Computed values

hybrid DFT (HSE06) predicts that InAsO3 in R3m, No. 160 has a calculated band gap of 4.22 eV. r2SCAN+rVV10 predicts that BiOSe in I4/mmm has a calculated band gap of 0.63 eV. hybrid DFT (HSE06) gives Y5Nb2O12 in C2/m a calculated band gap of 1.70 eV. hybrid DFT (HSE06) gives ilmenite-type NaNbO3 in R-3, No. 148 a calculated band gap of 5.67 eV. Experiment gives NaNbO3 (Pbcm) an optical gap of 3.5 eV (at an unstated temperature, by electron energy-loss spectroscopy, on a polycrystal). HSE06+D3 gives TiSnS3 in Pnma, No. 62 a calculated band gap of 0.60 eV. hybrid DFT (HSE06) gives (NH4)2PtCl6 in Fm-3m, No. 225 a calculated band gap of 3.02 eV. DFT (r2SCAN) predicts that SrNd63 in Fm-3m, No. 225 (remark: 4f levels left out) has a calculated band gap of 0.00 eV. hybrid DFT (HSE06) predicts that La2Sn2O7 in Fd-3m has a calculated band gap of 4.39 eV. As measured, it has a band gap of 4.5 eV (pyrochlore). r2SCAN+rVV10 predicts that BaSrI4 in Imma has a calculated band gap of 4.21 eV. DD-r2SCANH with spin-orbit coupling gives NaInS2 in Pna21 a calculated band gap of 4.03 eV. Experiment gives NaInS2 (R-3m) a band gap of 2.3 eV. an optimally tuned hybrid predicts that K5ScO4 in Pmmn, No. 59 has a calculated band gap of 4.97 eV. hybrid DFT (HSE06) predicts that Sr2Ca2NF5 in Immm, No. 71 has a calculated band gap of 3.27 eV. r2SCAN+rVV10 gives NaBaSn in Imm2 a calculated band gap of 0.07 eV. hybrid DFT (HSE06) gives pyrochlore Lu2Sn2O7 a calculated band gap of 4.45 eV. DFT (r2SCAN) predicts that LiCu3W4O16 in P1 has a calculated band gap of 0.22 eV. DFT (r2SCAN) gives Sr8Fe3N8 in C2/m, No. 12 a calculated band gap of 0.00 eV. r2SCAN+rVV10 predicts that Sr2IrZn in R3m has a calculated band gap of 0.00 eV. hybrid DFT (HSE06) gives Zr7SnV16O56 in R-3 a calculated band gap of 4.12 eV. hybrid DFT (HSE06) gives MnPt2Se6 in P-31m, No. 162 a calculated band gap of 0.00 eV. hybrid DFT (HSE06) gives ZnSn(BO3)2 in R-3, No. 148 a calculated band gap of 5.13 eV. DFT (r2SCAN) predicts that Nb54O in P-4m2, No. 115 (spin polarization neglected) has a calculated band gap of 0.00 eV. r2SCAN+rVV10 gives KGeP in P6_3mc, No. 186 a calculated band gap of 1.02 eV. hybrid DFT (HSE06) gives GePN3 in P2_1, No. 4 a calculated band gap of 5.48 eV. DFT (r2SCAN) gives BaGaF5 in P2_12_12_1, No. 19 a calculated band gap of 7.11 eV.